{"formula": "USSe", "sg": "Pnma", "xc": "MACE-MPA-0 (machine-learned potential)", "average volume per atom [A^3/atom]": 21.3}
{"formula": "Hf5Te4", "sg": "I4/m", "xc": "AM05", "mean density of states in a window of roughly ±0.4 eV centred on E_F [states/eV per atom]": 0.584}
{"formula": "Y2Cu2Ga(100) surface", "sg": "Cmmm", "case": "8.1 Å thin film", "xc": "DFT (PBEsol)", "surface formation energy [J/m2]": 1.44}
{"formula": "CuV2F12", "case": "O substitutional on F (O_F) (site 6 of 6) in a sheet, 2.08% O substitution", "xc": "DFT (PBEsol)", "net μ_spin per cell [Bohr magnetons]": 5, "largest atomic spin magnetic moment [Bohr magnetons]": 0.877}
{"formula": "SrAuZn2Sn", "sg": "I4mm", "case": "neutral Sr vacancy (V_Sr), 25-atom host supercell, chemical potentials taken from the elemental phases", "xc": "DFT (PBEsol)", "formation energy E_f [eV]": 3.35}
{"formula": "Cu3AgHg2Sn2Te8", "sg": "C2", "xc": "PET-MAD-S 1.6 (machine-learned potential)", "average volume per atom [A^3/atom]": 31.3}
{"formula": "WPt6Zn", "sg": "P4/mmm", "case": "neutral interstitial He atom (He_i), periodic cell with 32 atoms", "xc": "r²SCAN+SOC", "mean density of states in a window of roughly ±0.4 eV centred on E_F [states/eV per atom]": 0.509}
{"formula": "Mg3Y3IrAgCu", "sg": "P3", "case": "neutral antisite Mg on the Y sublattice (Mg_Y), periodic cell with 27 atoms", "xc": "r²SCAN+SOC", "mean density of states in a window of roughly ±0.4 eV centred on E_F [states/eV per atom]": 0.651}
{"formula": "KLiCu2Cl4", "sg": "I222", "case": "(001) surface, 4.0 Å film", "xc": "hybrid DFT (HSE06)", "calculated E_g [eV]": 4.35}
{"formula": "BaSrBi2NiTe2O12", "sg": "R3", "xc": "DFT (PBEsol)", "net magnetization [μ_B/atom]": 0.11}
{"formula": "SrRh6Ge3Si", "sg": "P-6m2", "case": "neutral Si-on-Rh antisite (5-fold site), 33-atom cell, from the pure elements", "xc": "hybrid DFT (HSE06)", "remark": "doubtful: it includes the strain energy of another functional's geometry", "formation energy E_f [eV]": 1.80}
{"formula": "Na2PbI4", "sg": "Cmmm", "case": "Sn substitutional on Pb (Sn_Pb), substituted fraction x = 1/4", "xc": "DFT (r2SCAN)", "a [Å]": 9.139, "lattice parameter b [Å]": 13.02, "c [Å]": 4.588, "average distance from the impurity site to the 6 nearest atoms [Å]": 3.204, "volumetric strain based on volume per atom [%]": -0.348}
{"formula": "CdInAsS(11-20) surface", "sg": "R3m", "case": "10.6 Å thin film", "xc": "r²SCAN+SOC", "calculated minimum vertical band gap [eV]": 1.383}
{"formula": "Sr2Bi3", "sg": "Pnna", "xc": "DFT (r2SCAN)", "mean density of states in a window of roughly ±0.4 eV centred on E_F [states/eV per atom]": 0.280}
{"formula": "Sc4SnBiN2", "sg": "P-6m2", "case": "neutral Sc-on-Bi antisite, 32-atom cell", "xc": "BEEF-vdW", "mean density of states in a window of roughly ±0.4 eV centred on E_F [states/eV per atom]": 0.548}
{"formula": "Sr2ZnAl3", "sg": "Cm", "xc": "hybrid DFT (HSE06)", "calculated E_g [eV]": 0.00}
{"formula": "Au2Ag3Zn6", "sg": "C2/m", "xc": "GAM", "remark": "doubtful", "mean density of states in a window of roughly ±0.4 eV centred on E_F [states/eV per atom]": 0.297}
{"formula": "Sr2ZnGeN", "sg": "P21/m", "xc": "hybrid DFT (HSE06)", "calculated E_g [eV]": 0.00}
{"formula": "Mg2AgInSe4", "sg": "Cm", "xc": "OFR2", "remark": "doubtful", "harmonic mean of the directional hole effective masses [m_e]": 0.744}
{"formula": "Ba3Cu4Sb4", "sg": "C2/m", "xc": "DFT (r2SCAN)", "minimum nearest-neighbour distance [Å]": 2.576}
{"formula": "stannite-type Cu2HgSiTe4", "case": "Au substitutional on Hg (Au_Hg), substituted fraction x = 1/5", "xc": "DFT (r2SCAN)", "calculated largest E_g near the Fermi energy [eV]": 0.298, "calculated gap between the highest occupied and lowest unoccupied levels [eV]": 0.000}
{"formula": "CrNiN2", "sg": "I-42d", "case": "(110) surface, 9.1 Å film", "xc": "SevenNet-l3i5 (machine-learned potential)", "surface formation energy [J/m2]": 1.07}
{"formula": "corundum-type V2O3", "sg": "R-3c", "xc": "r²SCAN-L", "mean density of states in a window of roughly ±0.4 eV centred on E_F [states/eV per atom]": 0.612, "near-E_F spin polarization [%]": 93.38, "largest atomic spin magnetic moment [Bohr magnetons]": 1.882, "experiment": "ordered moment = 1.2 μB (for V)"}
{"formula": "NbRu3(0001) surface", "sg": "P63/mmc", "case": "8.7 Å thin film", "xc": "hybrid DFT (HSE06)", "calculated E_g [eV]": 0.00, "experiment": "bulk NbRu3 (phase not stated): band gap = 0 eV (a metal, no gap)"}
{"formula": "ScAgZn2", "sg": "Fm-3m", "case": "neutral Sc vacancy (V_Sc), periodic cell with 32 atoms", "xc": "r²SCAN-L", "mean density of states in a window of roughly ±0.4 eV centred on E_F [states/eV per atom]": 0.456}
{"formula": "Re2SeTe3", "sg": "P-1", "case": "free-standing 2D crystal, layer number N = 1", "xc": "rVV10", "E_vac − E_CBM [eV]": 3.95}
{"formula": "NiAu3(110) surface", "sg": "P4/mmm", "case": "4.1 Å thin film", "xc": "PBEsol+SOC", "mean density of states in a window of roughly ±0.2 eV centred on E_F [states/eV per atom]": 1.076, "largest atomic spin magnetic moment [Bohr magnetons]": 0.432, "maximum absolute local orbital moment [Bohr magnetons]": 0.087}
{"formula": "SrMg2Sn2", "sg": "Cmme", "case": "Al substitutional on Sn (Al_Sn) (4-fold site), substituted fraction x = 1/12", "xc": "PET-OMAD-S (machine-learned potential)", "ΔE_sub [eV]": 0.59}
{"formula": "beta-Ti3Au", "sg": "Pm-3n", "case": "Ni substitutional on Au (Ni_Au), 25% Ni substitution", "xc": "DFT-LDA", "mean density of states in a window of roughly ±0.4 eV centred on E_F [states/eV per atom]": 1.111}
{"formula": "Mg5VO6", "sg": "C2/m", "case": "neutral F interstitial, 36-atom cell", "xc": "DFT (r2SCAN)", "net μ_spin per cell [Bohr magnetons]": 8, "largest atomic spin magnetic moment [Bohr magnetons]": 2.357}
{"formula": "HfO2", "sg": "Pca21", "case": "Y substitutional on Hf (Y_Hf), 6.25% Y substitution", "xc": "r²SCAN+D3(BJ)", "net μ_spin per cell [Bohr magnetons]": 0.998, "largest atomic spin magnetic moment [Bohr magnetons]": 0.102}
{"formula": "211 MAX phase Ta2AlC", "xc": "DFT (r2SCAN)", "a [Å]": 3.077, "c [Å]": 13.93, "experiment": "a = 3.075, c = 13.83 Å"}